Task: estimate the r²SCAN+D3(BJ) result for a 2D slab of AsS2 (#5) (1 monolayer).
Answer: electron affinity 3.4 eV

Task: estimate the PBEsol result for CsRbPb2Br6 (#123).
Answer: electron effective mass 0.19 m_e

Task: estimate the r²SCAN result for the (100) surface of AuAg8 (I4/mmm) (12.9 Å film).
Answer: surface energy 1.1 J/m2

Task: estimate the PET-OMat-S (machine-learned potential) result for SrAgCrSe3 (P21/m).
Answer: bulk modulus 49 GPa

Task: estimate the rev-vdW-DF2 result for the (100) surface of GaAlSb2 (Pca21) (15.0 Å film) (remark: doubtful: it includes the strain energy of another functional's geometry).
Answer: surface energy 0.6 J/m2

Q: What does r²SCAN+SOC give for indium substituting for palladium (In_{Pd}) (11-fold site) in Pd5AuAs (#123) (1/20 substitution) (remark: doubtful: it includes the strain energy of another functional's geometry)?
A: The substitution energy is -0.2 eV.

Task: estimate the PBEsol result for a neutral Ba interstitial in BaZn2Bi2 (I4/mmm) (25-atom cell, from the pure elements) (remark: doubtful).
Answer: formation energy 2.0 eV

Q: What does PBEsol+DMFT give for Sc2NiAl (#123)?
A: The largest lasting moment of a d shell in the paramagnet is 0.088 μB, the largest instantaneous moment of a d shell is 1.028 μB and the mass enhancement of the quasiparticles is 1.128.

Task: estimate the r²SCAN result for La4Ce2CoSn2 (Amm2).
Answer: magnetic moment 0.3 μB/atom

Q: What does PBEsol give for PdAu2In6 (#71)?
A: The lowest optical phonon at the zone centre (negative if imaginary) is 46.20 cm⁻¹.

Q: What does r²SCAN give for a neutral vacancy on the bromine sublattice (V_{Br}) (site 2 of 2) in AgMnBr3 (#12) (supercell of 30 atoms)?
A: The calculated widest gap near the Fermi level is 1.365 eV and the calculated gap between filled and empty levels is 0.295 eV.

Q: What does PBEsol give for the (101) surface of Mg5Sc4 (#139) (slab thickness = 8.4 Å)?
A: The calculated band gap is 0.0 eV.

Q: What does PBEsol give for a neutral O vacancy (site 3 of 5) in Lu2AlNbO7 (Cm) (33-atom cell, from the pure elements)?
A: The formation energy is 6.2 eV.

Task: estimate the r²SCAN result for the (010) surface of Pd6AuSb2 (C2/m) (4.1 Å film).
Answer: work function 4.8 eV

Q: What does r²SCAN+rVV10 give for the (100) surface of MgPd2Ag6 (#12) (slab thickness = 11.5 Å)?
A: The work function is 4.2 eV.

Q: What does LDA give for Ca2MgTl4Al2 (#12)?
A: The volume is 24 Å³/atom.

Task: estimate the PBEsol result for a neutral B vacancy in Mn2FeB2 (P4/mbm) (40-atom cell, from the pure elements).
Answer: formation energy 1.8 eV

Task: estimate the r²SCAN result for Tl substituting for Cd in MgCdHg2Se4 (I-42m) (1 in 4).
Answer: lattice constant a 6.156 Å, lattice constant c 12.21 Å, mean distance from the doped site to its 4 nearest neighbours 2.822 Å and change in volume per atom 1.462 %

Q: What does LDA give for the (100) surface of Zr3Se (#82) (slab thickness = 11.0 Å) (remark: doubtful: it includes the strain energy of another functional's geometry)?
A: The surface energy is 1.8 J/m2.

Task: estimate the r²SCAN result for a neutral oxygen interstitial defect (O_{i}) in Tl2SeI4 (#139) (vs. pure elements, 28 atoms/cell).
Answer: formation energy -0.9 eV

Q: What does HSE06 give for Se substituting for S (site 1 of 2) in SnS (P4/m) (1 in 16)?
A: The calculated widest gap near the Fermi level is 0.851 eV and the calculated gap between filled and empty levels is 0.851 eV.
In the lab, undoped SnS (orthorhombic (GeS-type, Pnma)) shows a band gap of 1.09 eV (single crystal, 300 K, optical absorption).

Task: estimate the PBEsol+U result for nitrogen substituting for oxygen (N_{O}) (site 6 of 8) in HfTi2GeO8 (#25) (1/32 substitution).
Answer: net spin moment of the cell 1 μB and largest spin moment on one atom 0.743 μB

Q: What does BEEF-vdW give for the (11-20) surface of Ti2Ir3Sn2 (#160) (slab thickness = 8.8 Å) (remark: doubtful: it includes the strain energy of another functional's geometry)?
A: The surface energy is 1.3 J/m2.

Q: What does SevenNet-l3i5 (machine-learned potential) give for Ba2TlPCl2 (P-6m2) (remark: without LO-TO splitting)?
A: The highest zone-center phonon is 252 cm-1.

Task: estimate the PBEsol result for a neutral indium-on-sodium antisite (In_{Na}) in KNaIn2I4 (#10) (supercell of 32 atoms).
Answer: calculated widest gap near the Fermi level 1.988 eV and calculated gap between filled and empty levels 1.988 eV

Task: estimate the PET-MAD-S 1.6 (machine-learned potential) result for phosphorus substituting for silicon (P_{Si}) (site 4 of 4) in WSi4C5 (#160) (1/16 substitution) (remark: doubtful: the cells may differ in a second way, such as a distortion that only some of them made, so their differences needn't come from the stated change).
Answer: substitution energy 0.6 eV

Task: estimate the PBEsol result for Cd3Hg2S5 (Imm2).
Answer: formation energy -0.4 eV/atom

Task: estimate the PBEsol result for Be2HgZnTe4 (#8).
Answer: hole mass (harmonic mean over directions) 0.241 m_e

Q: What does r²SCAN give for VB (#62)?
A: The calculated band gap is 0.0 eV.
Experiment gives VB (Cmcm) a band gap of 0 eV (metallic, no gap).

Task: estimate the SCAN result for a sheet of SbSeCl (P63mc) (3 layers) (remark: doubtful).
Answer: ionization potential 6.8 eV

Task: estimate the PET-OMAD-S (machine-learned potential) result for Sr2CaAg6 (#191).
Answer: bulk modulus 44 GPa

Q: What does HSE06 give for the (110) surface of CdCN2 (I-42d) (10.3 Å film)?
A: The electron affinity is 3.2 eV.